Experimentally, unstrained ZnTe (F-43m) has a volume of 28.08 Å³/atom (diffraction). We ran PBE+D3 on ZnTe (zinc telluride) in #216 (ε_biax = -0.5% in the (001) plane) and found that its volume per atom is 29 A^3/atom.
We ran DFT (LDA) on NbW2MoS8 in #187 and found that its calculated electronic band gap is 0.0 eV.
When ScAl3N4 in Pm-3m is calculated with DFT-PBE, the νH is 0.184, the isotropic aggregate VP is 10.84 km/s, the speed of sound (shear waves, polycrystal) is 6.747 km/s and the Debye characteristic temperature from elastic data is 1050 K.
When Pb2SiSe4 in #14 (under uniaxial strain of +1% in the [001] direction) is calculated with DFT (LDA), the calculated minimum vertical band gap is 1.655 eV.
When AgCuIn4 in #97 is calculated with PBE+D3, the electronic DOS in a window of about ±0.2 eV centered on the Fermi energy is 0.383 states/eV per atom.
We ran DFT-PBEsol on MoFeB2 in Pmc21 (+2% biaxial strain in the (100) plane) and found that its volume per atom is 9 A^3/atom.
When a freestanding sheet of MoS2 (moly disulfide) is calculated with DFT (LDA), the conduction band minimum below the vacuum level is 4.3 eV.
When PbZrO2Se in #123 is calculated with DFT-PBEsol, the hole eff. mass (directional harmonic avg.) is 0.162 m0, the G_Hill is 53.25 GPa, the E_Hill is 137.7 GPa, the elastic constant C11 is 298.2 GPa and the elastic constant C12 is 109.9 GPa.
We ran PET-OMat-S (machine-learned potential) on TaCr3Si4 in #146 (under uniaxial strain of +3% in the [0001] direction) and found that its volume per atom is 13 A^3/atom.
We ran DFT-PBE on Y2O2Se (yttrium oxyselenide) in #164 (under uniaxial strain of -2% in the [0001] direction) and found that its hole eff. mass (directional harmonic avg.) is 0.705 m0, its ΔE vs. the undeformed cell is 3.484 meV/atom and its uniaxial stress (tension positive) is -3.104 GPa.
When Ta5MoN6 in #187 (ε_biax = +2.4% in the (0001) plane) is calculated with DFT-r2SCAN, the out-of-plane strain ε⊥ for the (0001) orientation is -0.893 %.
When ordered Hf0.5Ti0.5CuGe in #65 is calculated with DFT-PBEsol, the electronic DOS in a window of about ±0.4 eV centered on the Fermi energy is 0.370 states/eV per atom and the energy relative to the I4mm ordering is 0.434 meV/atom.
We ran PET-OMAD-S (machine-learned potential) on SnC (tin monocarbide) in #186 and found that its volume per atom is 16 A^3/atom.
When Al2HgSn in #8 is calculated with vdW-DF2, the calculated electronic band gap is 0.0 eV.
We ran DFT-PBE on MnCo2Ni in #51 and found that its volume per atom is 11 A^3/atom.
Measurements on HfO2 (monoclinic, P21/c) at ambient pressure find a smallest direct gap of 5.61 eV (powder, 300 K, diffuse reflectance). When t-hafnium(IV) oxide (at 8 GPa) is calculated with HSE06@PBE, the calculated minimum vertical band gap is 6.612 eV.